{"compound": "α-VIr", "space_group": "Cmmm", "method": "HSE06+D3", "spin moment of V [μB]": 0.00}
{"compound": "Cd2SiO4", "space_group": "Fddd", "observed": "bulk modulus 119.2 GPa (single crystal, 298 K, single-crystal X-ray diffraction in a diamond-anvil cell to 9.51 GPa)", "method": "MS2", "bulk modulus [GPa]": 127}
{"compound": "Lu5Si3", "space_group": "P63/mcm", "observed": "volume 22.35 Å³/atom (diffraction)", "method": "vdW-DF2", "volume [Å³/atom]": 24}
{"compound": "pyrite-type NiS2", "observed": "ordered moment 1.17 μB (for Ni, 4.2 K, neutron powder diffraction)", "method": "r2SCAN-L", "spin moment of Ni [μB]": 1.18}